{"formula": "MnNi6AlH", "sg": "P4mm", "xc": "DFT-r2SCAN", "largest local moment [μB]": 3.67, "magnetic polarization J [T]": 0.79, "spin polarization ratio at the Fermi energy (absolute value) [%]": 39, "energy change from FM to the most stable non-FM ordering [meV per magnetic atom]": 22}
{"formula": "CoCaC", "sg": "P4₂/mmc", "xc": "DFT-r2SCAN", "largest local moment [μB]": 1.66, "magnetic polarization J [T]": 0.00, "spin polarization ratio at the Fermi energy (absolute value) [%]": 0.0, "energy change from FM to the most stable non-FM ordering [meV per magnetic atom]": -131.3}
{"formula": "Ni₂Rb₇F₁₁", "sg": "I4/mmm", "xc": "r2SCAN+U", "largest local moment [μB]": 1.74, "magnetic polarization J [T]": 0.00, "energy change from FM to the most stable non-FM ordering [meV per magnetic atom]": -55}
{"formula": "LiMnGe2O6", "sg": "C2/c", "xc": "DFT-r2SCAN", "largest local moment [μB]": 3.20, "magnetic polarization J [T]": 0.00, "energy change from FM to the most stable non-FM ordering [meV per magnetic atom]": -5}
{"formula": "FeRb₃Cl₅", "sg": "Cmcm", "xc": "r2SCAN+rVV10", "remark": "the magnetic order is undecided", "largest local moment [μB]": 3.47, "magnetic polarization J [T]": 0.19, "energy change from FM to the most stable non-FM ordering [meV per magnetic atom]": 0.0}
{"formula": "Cu2Sb-type AlMnGe", "xc": "DFT-PBE", "largest local moment [μB]": 1.97, "magnetic polarization J [T]": 0.51, "spin polarization ratio at the Fermi energy (absolute value) [%]": 6, "energy change from FM to the most stable non-FM ordering [meV per magnetic atom]": 9, "expt.": "ordered moment = 1.4 μB (powder, for Mn, neutron diffraction), saturation magnetisation = 0.36 T"}
{"formula": "YCoSn", "sg": "F-43m", "xc": "DFT-r2SCAN", "remark": "the magnetic order is undecided", "largest local moment [μB]": 1.78, "magnetic polarization J [T]": 0.31, "spin polarization ratio at the Fermi energy (absolute value) [%]": 33, "energy change from FM to the most stable non-FM ordering [meV per magnetic atom]": 2}
{"formula": "NiK₂P₂", "sg": "Cmcm", "xc": "DFT-r2SCAN", "largest local moment [μB]": 0.19, "magnetic polarization J [T]": 0.06, "spin polarization ratio at the Fermi energy (absolute value) [%]": 51, "energy change from FM to the most stable non-FM ordering [meV per magnetic atom]": 11.5}
{"formula": "Mo₂FeLiO₈", "sg": "C2/m", "xc": "r2SCAN+U", "largest local moment [μB]": 4.02, "magnetic polarization J [T]": 0.00, "energy change from FM to the most stable non-FM ordering [meV per magnetic atom]": -4, "expt.": "Mo2FeLiO8 (P-1): ordered moment = 4.23 μB (for Fe, 1.5 K, neutron powder diffraction)"}
{"formula": "RuNi₄Zr", "sg": "F4̄3m", "xc": "DFT-PBEsol", "largest local moment [μB]": 0.57, "magnetic polarization J [T]": 0.31, "spin polarization ratio at the Fermi energy (absolute value) [%]": 67, "energy change from FM to the most stable non-FM ordering [meV per magnetic atom]": 5}
{"formula": "MoLiF₄", "sg": "Pbcn", "xc": "r2SCAN+U", "remark": "the magnetic order is undecided", "largest local moment [μB]": 1.71, "magnetic polarization J [T]": 0.00, "energy change from FM to the most stable non-FM ordering [meV per magnetic atom]": -0.3}
{"formula": "NiNaK₂F₆", "sg": "I4/mmm", "xc": "DFT-r2SCAN", "largest local moment [μB]": 0.84, "magnetic polarization J [T]": 0.09, "energy change from FM to the most stable non-FM ordering [meV per magnetic atom]": 1}